DFT results

compound, symmetry, method, remark, mean atomic volume [Å3/atom], experimental value
In4Al2B2SbAs7, "Cm, No. 8", GGA-PBEsol, -, 24, -
2H-Ag, -, HSE, -, 18, volume 17.81 Å³/atom (diffraction)
HfMo3S4Te2Se2, "Cm, No. 8", PET-MAD-S 1.6 (machine-learned potential), -, 22, -
Cs2LiFeCl6 (cesium lithium iron chloride), "Fm-3m, No. 225", PET-OMat-S (machine-learned potential), not the ground state, 27, -
In2GaP3 (indium gallium phosphide), "P-4m2, No. 115", r2SCAN+rVV10, -, 24, -
Hf2VTa2C5, Cm, GGA-PBEsol, -, 11, -
In3Ga2P5 (indium gallium phosphide), "C2, No. 5", PET-OMat-S+D3(BJ) (machine-learned potential), -, 23, -
Sr2CaMgCu4P4, "C2/m, No. 12", GGA-PBEsol, doubtful: it relaxed to a cell whose proportions differ from the given one's by over 8%, 18, -
intermetallic AuCu4Mg3Zn, "Fmm2, No. 42", HSE, -, 15, -
RbCsAu4P2, F222, PET-OMAD-S (machine-learned potential), -, 31, -
Cd3Hg2S5 (cadmium mercury sulfide), "Imm2, No. 44", Stillinger-Weber (force field), -, 25, -
WGe2 (tungsten germanide), "Fmmm, No. 69", PET-OMAD-S (machine-learned potential), -, 15, -